First-principles data

Cd(OH)Cl (space group P63mc) by r2SCAN+rVV10 → ΔHf -1.33 eV/atom [experiment: formation enthalpy = -498 kJ/mol (powder, 298 K, observed value from the National Bureau of Standards thermochemical tables)]